Calculated properties

- tetragonal LaOCl (P4/nmm): RPBE average volume per atom 20.6 A^3/atom [experiment: volume 19.47 Å³/atom (293 K, diffraction)]